Simulation summary

compound & space group & system & lab value & functional & remark & calculated energy band gap [eV] \\
\hline
CaY$_{2}$Te$_{2}$Se$_{2}$ & No. 10 & - & - & HSE06@PBE & - & 1.74 \\
GeBiSbTe4 & R3m & atomically thin sheet, 1 layer & bulk GeBiSbTe4 (trigonal, R-3m): band gap = 0.2 eV & r²SCAN+rVV10 & - & 1.01 \\
TiSi(010) slab & No. 65 & 8.4 Å slab & bulk TiSi (Pnma): band gap = 0 eV (metallic, no gap) & AM05 & - & 0.00 \\
ordered ZnSe$_{0.4}$Te$_{0.6}$(11$\bar{2}$0) slab & No. 160 & 8.4 Å slab & - & DFT (PBEsol) & - & 1.74 \\
GeBi2Te4 & R-3m & sheet, 2 layers & bulk GeBi2Te4 (R-3m): band gap = 0.2 eV & r²SCAN+rVV10 & - & 0.88 \\
cubic CdS(110) slab & No. 216 & 8.3 Å slab & bulk CdS (sphalerite, F-43m): band gap = 2.42 eV (298 K) & PBE0@PBE & - & 3.34 \\
alpha-cristobalite SiO$_{2}$ & - & - & SiO2 (quartz, P3121): band gap = 9.0 eV (approximate) & DFT (PBEsol) & - & 5.55 \\
GeSb$_{2}$Se$_{2}$Te$_{2}$ & No. 160 & - & - & HSE06 hybrid DFT & - & 0.55 \\
SrYTiB$_{2}$O$_{7}$ & No. 146 & - & - & revTPSS & - & 0.00 \\
Y$_{3}$C$_{2}$I & No. 164 & - & - & r2SCAN meta-GGA & - & 0.64 \\
InAlPAs & No. 160 & - & - & HSE06@PBE & - & 1.97 \\
PbSnI$_{4}$ & No. 10 & ultrathin sheet, 3L & - & HSE06@PBE & doubtful: the step to a band edge, which was taken from another method's bands, may not hold here & 2.65 \\
delta-GaSe & - & ultrathin sheet, 1 monolayer & GaSe (P63mc): band gap = 2.3 eV (film, 3 layers, 77 K, scanning tunnelling spectroscopy) & HSE06@PBE & - & 2.84 \\
HfAl & - & thin film exposing the (11$\bar{2}$0) face, ~8 Å thick, outermost Al replaced by Mn & - & DFT (PBE) & - & 0.00 \\
In & No. 194 & - & In (I4/mmm): band gap = 0 eV (a metal, no gap) & PBEsol+D3(BJ) & - & 0.00 \\
CrSBr & No. 59 & ultrathin sheet, 2L & CrSBr (Pmmn): optical gap = 1.32 eV (film, 15 layers, 4 K, micro-photoluminescence) & rev-vdW-DF2 & - & 0.34 \\